Formula	Symmetry	Case	experimental value	Theory	Remark	Result
GeSb2Se4	-	sheet	-	GW (G0W0@r2SCAN)	-	computed energy band gap 0.58 eV
CoMoW	Imm2	-	-	DFT-PBEsol	without LO-TO splitting	top zone-centre optical mode 198 1/cm
Bi5SiS4	I4/m	-	-	DFT-PBEsol	without LO-TO splitting	top zone-centre optical mode 244 1/cm
MnIn3Mg2S8	R-3m	at 1 GPa	-	DFT-PBEsol	-	mean atomic volume 21.0 Å³/atom
selenium(IV) oxide	P4_2/mbc	-	refractive index 1.76 (at 589 nm)	HSE06+BSE	-	exciton binding energy (lowest direct state) 0.954 eV; energy of the lowest optically active exciton 4.369 eV; onset of the high-absorption region (α ≥ 10/μm) 4.204 eV; R at 589 nm 13.88 %; refractive index n (λ = 589 nm) 2.188
rock-salt indium(III) arsenide	Fm-3m	-	InAs (F-43m): volume 27.79 Å³/atom (diffraction)	hybrid DFT (HSE06)	-	mean atomic volume 22.9 Å³/atom
PtCoSi4	P4/mmm	-	-	PET-OMat-S (machine-learned potential)	-	G_H 46.72 GPa; VRH Young's modulus 127.0 GPa; elastic stiffness coefficient c11 234.9 GPa; elastic stiffness coefficient c12 82.65 GPa; elastic stiffness coefficient c13 129.9 GPa; elastic stiffness coefficient c33 203.7 GPa
Mo2VReS8	Imm2	+2.4% biaxial strain in the (010) plane	-	r2SCAN+D3(BJ)	doubtful: the gap is so narrow that the bands may be inverted	hole effective mass (harmonic mean over directions) 0.724 m_0
SrMg2Ir4Si4	I-42m	at 2.5 GPa	-	DFT (r2SCAN)	-	volumetric change -1.612 %
Al2Co3Si	P4/mmm	spins ferromagnetic	-	DFT (r2SCAN)	-	mean atomic volume 11.1 Å³/atom
Al2ScCNO	R-3m	-	-	DFT (r2SCAN)	-	formation energy -1.86 eV per atom
C26H12F6P2S4	P-1	-	-	r2SCAN+D3(BJ)	-	computed minimum direct band gap 1.363 eV
C6H6N2O4S	Cc	+2.25% shear strain between [001] and [010]	-	HSE06+D3	-	computed energy band gap 3.92 eV
In2Pu	P6/mmm	-	-	rev-vdW-DF2	not the ground state	D(E) averaged from about 0.2 eV below to about 0.2 eV above E_F 2.453 states/eV per atom; average Fermi velocity 1.508 10⁵ m/s; DOS spin polarization near E_F 74.92 %; largest local magnetic moment (spin contribution) 5.427 Bohr magnetons
InTlO2	Ima2	-	-	r2SCANh	-	computed minimum direct band gap 2.928 eV
Cu4Al3	I4/mmm	-	-	DFT-PBEsol	-	mean atomic volume 12.7 Å³/atom
Ta3WCN2	Imm2	-	-	DFT-PBEsol	-	R at 589 nm 58.10 %; refractive index n (λ = 589 nm) 3.639; refractive index n (λ = 193 nm) 2.013
InNi2La	R-3m	-	-	DFT-PBEsol	-	computed energy band gap 0.00 eV
Co6TaZrSc4	I4/mmm	-	-	HSE12s	-	computed energy band gap 0.00 eV
InHfTi	P4/nmm	-	-	WC	-	D(E) averaged from about 0.2 eV below to about 0.2 eV above E_F 1.017 states/eV per atom
FeSc6Se2	P-62m	-	-	DFT-PBEsol	-	D(E) averaged from about 0.2 eV below to about 0.2 eV above E_F 1.055 states/eV per atom
manganese tetraboride	Pnnm	+2.25% uniaxial strain along [100]	-	r2SCAN+rVV10	-	total magnetic moment per atom 0.13 μB/atom
Fe2YGeP	I4mm	+1.2% uniaxial strain along [110]	-	TPSS	-	D(E) averaged from about 0.2 eV below to about 0.2 eV above E_F 0.531 states/eV per atom
Ti7W5	Cmmm	-	-	DFT (r2SCAN)	-	mean atomic volume 16.4 Å³/atom